Crystal	Space group	Case	Theory	Remark	Result	expt.
MgZn2O3	No. 36	-	AM05	-	cell volume per atom 12.0 Å³ per atom	-
ScPO4	No. 82	-	revPBE+D3(BJ)-ATM	-	elastic stiffness constant C33 29.12 GPa; elastic stiffness constant C44 2.71 GPa; Voigt-Reuss-Hill Poisson ratio ν_VRH 0.225; longitudinal wave velocity of the polycrystalline aggregate 2.916 km s⁻¹; aggregate shear-wave velocity V_S 1.738 km s⁻¹; Debye temperature from elastic wave velocities 215.0 K	-
rutile TiO2	No. 136	-	r²SCAN	-	Hill-averaged shear modulus G_H 118.8 GPa; Hill-averaged Young's modulus 304.9 GPa; elastic stiffness constant C11 290.5 GPa; elastic stiffness constant C12 199.6 GPa; elastic stiffness constant C13 164.5 GPa	shear modulus 111 GPa (rutile), Young's modulus 283 GPa (rutile, ceramic), C11 273 GPa (rutile, single crystal, 293 K), C12 177 GPa (rutile, 298 K), C13 150 GPa (rutile)
Ge2Sc2Te5	Cm	-	MACE-MPA-0 (machine-learned potential)	-	Hill-averaged shear modulus G_H 19.06 GPa; Hill-averaged Young's modulus 47.22 GPa	-
AlS	-	free-standing 2D crystal	r²SCAN	-	theoretical energy gap 2.44 eV	-
Hf2MoN3	No. 164	under biaxial strain of +1.2% in the (0001) plane	PBE	doubtful	strain-induced change in total energy 3.288 meV atom⁻¹	-
high quartz (SiO2)	-	under biaxial strain of +1.2% in the (0001) plane	r²SCAN	-	conduction-band effective mass 0.52 m_e	SiO2 (amorphous): electron mass 0.5 m_e (film, tunnelling effective mass, thermally grown thin oxide, Fowler-Nordheim tunnelling)
SnWO5	No. 6	under biaxial strain of +1.5% in the (010) plane	PBE0@PBE	-	theoretical E_g (direct) 3.936 eV	-
Fe2CoNi	P4/mmm	+1% biaxial strain in the (001) plane	MACE-MPA-0 (machine-learned potential)	-	strain-induced change in total energy 1.074 meV atom⁻¹; half-trace of the in-plane stress tensor (compression negative) 1.533 GPa	-
Ge4Se3Te	P4mm	-	rev-vdW-DF2	-	lowest ω_opt(Γ) (< 0 if imaginary) -62.50 cm^-1	-
ZrSSe	-	sheet	LDA	-	theoretical energy gap 0.53 eV	-
MgLa2CrO6	R-3	-	r²SCAN	-	magnetization M 0.20 Bohr magnetons per atom	-
LaY3N4	Cmmm	-2% biaxial strain in the (001) plane	PBEsol	-	unit cell dimension a 6.887 angstrom; cell parameter along the b axis 9.722 angstrom; lattice constant c 3.546 angstrom; density ρ 6.457 g/cm3; mean nearest-neighbour (NN) spacing 2.415 angstrom; minimum first-shell coordination distance d_min of N 2.377 angstrom	-
4H-ZnSe	-	-	PBEsol	-	cell volume per atom 22.4 Å³ per atom	ZnSe (F-43m): volume 22.55 Å³/atom (diffraction)
CdMnSSe	No. 8	-	LDA	-	maximum site-projected spin moment 4.492 μB	-
ordered W0.5Mo0.5SeTe	No. 187	-	MACE-MPA-0 (machine-learned potential)	doubtful: it includes the strain energy of another functional's geometry	heat of formation -0.39 eV/atom	-